TiPtS<sub>2</sub>Se<sub>2</sub> in P-3m1, under an applied pressure of 1.5 GPa
functional: DFT-LDA
mean atomic volume: 18 Å^3/atom

Cd4ZnSeTe4 in I-4m2, -0.75% biaxial strain in the (001) plane
functional: PET-MAD-S 1.6 (machine-learned potential)
mean atomic volume: 32 Å^3/atom

Bi2O3 in R-3c
functional: DFT (PBEsol)
mean atomic volume: 16 Å^3/atom
measured: Bi2O3 (P-421c): volume = 16.91 Å³/atom (diffraction)

Al<sub>3</sub>P<sub>2</sub>As in I-4m2, (001) in-plane biaxial strain of +1%
functional: Hartree-Fock
mean atomic volume: 22 Å^3/atom

RuCu<sub>3</sub>Al<sub>4</sub> in P4/mmm
functional: HSE06 hybrid DFT
mean atomic volume: 13 Å^3/atom

alpha-titanium in P6<sub>3</sub>/mmc, under uniaxial strain of +0.5% in the [11-20] direction
functional: AM05
mean atomic volume: 17 Å^3/atom
measured: unstrained Ti (P63/mmc): volume = 17.64 Å³/atom (diffraction)

Al<sub>3</sub>N<sub>2</sub>P in P31m
functional: DFT (PBEsol)
mean atomic volume: 13 Å^3/atom

Ti<sub>2</sub>Al<sub>3</sub> in P4/m
functional: EAM (force field)
mean atomic volume: 17 Å^3/atom

KAlSeTe in I2<sub>1</sub>2<sub>1</sub>2<sub>1</sub>, under uniaxial strain of +3.6% in the [010] direction
functional: HSE06 hybrid DFT
mean atomic volume: 33 Å^3/atom

Ag<sub>2</sub>CaPbBr<sub>6</sub> in R3
functional: HSE06 hybrid DFT
mean atomic volume: 32 Å^3/atom

SrIr3B2 in P6/mmm
functional: HSE06 hybrid DFT
mean atomic volume: 14 Å^3/atom

BaAcO2I in #107
functional: DFT (PBEsol)
mean atomic volume: 26 Å^3/atom

BeZn<sub>3</sub>SeS<sub>3</sub> in Pmm2
functional: optB88-vdW
mean atomic volume: 19 Å^3/atom

Rh3Pt in I4/mmm
functional: r2SCAN+SOC
mean atomic volume: 14 Å^3/atom

LaAgSi in I-4m2
functional: r2SCAN meta-GGA
mean atomic volume: 24 Å^3/atom

W<sub>3</sub>Ti in Fm-3m
functional: r2SCAN meta-GGA
mean atomic volume: 16 Å^3/atom

Te2Se in R3m, -1% biaxial strain in the (0001) plane
functional: MACE-MPA-0+D3(BJ) (machine-learned potential)
mean atomic volume: 29 Å^3/atom

Hf<sub>3</sub>Pt<sub>2</sub>SSe<sub>9</sub> in P3m1
functional: DFT-LDA
mean atomic volume: 22 Å^3/atom

scheelite-type BaWO4 in I41/a, +3% biaxial strain in the (001) plane
functional: DFT (PBEsol)
mean atomic volume: 17 Å^3/atom

Ga<sub>2</sub>AlNAs<sub>2</sub> in P3m1
functional: PET-OMAD-S (machine-learned potential)
mean atomic volume: 19 Å^3/atom

PtAu<sub>2</sub> in C2/m
functional: vdW-DF3-opt1
mean atomic volume: 17 Å^3/atom

MnFe<sub>7</sub> in Fm-3m
functional: HSE06 hybrid DFT
mean atomic volume: 13 Å^3/atom

YZrZnCd in I4/mmm
functional: HSE12s
mean atomic volume: 22 Å^3/atom

Ti2Si in P-62m
functional: r2SCAN meta-GGA
mean atomic volume: 16 Å^3/atom

CoPdZn10 in C2/m
functional: DFT-LDA
mean atomic volume: 12 Å^3/atom

SC16 gallium arsenide in Pa-3, under uniaxial strain of +1% in the [001] direction
functional: DFT (PBEsol)
mean atomic volume: 21 Å^3/atom
measured: unstrained GaAs (F-43m): volume = 22.59 Å³/atom (diffraction)

Ni<sub>2</sub>AgZn in P4/mmm, under an applied pressure of 6 GPa
functional: r2SCAN meta-GGA
mean atomic volume: 12 Å^3/atom

half-Heusler NbRuSb in F-43m
functional: OFR2
mean atomic volume: 19 Å^3/atom

Li in Im-3m
functional: vdW-DF2
mean atomic volume: 19 Å^3/atom
measured: volume = 21.63 Å³/atom (293 K, diffraction)

Ag<sub>3</sub>Al<sub>5</sub> in Amm2
functional: HISS
mean atomic volume: 17 Å^3/atom

FeAuBi<sub>3</sub> in P2<sub>1</sub>/m
functional: PET-OMat-S (machine-learned potential)
mean atomic volume: 26 Å^3/atom

BaAuNiAs<sub>2</sub> in I-4m2
functional: r2SCAN meta-GGA
mean atomic volume: 22 Å^3/atom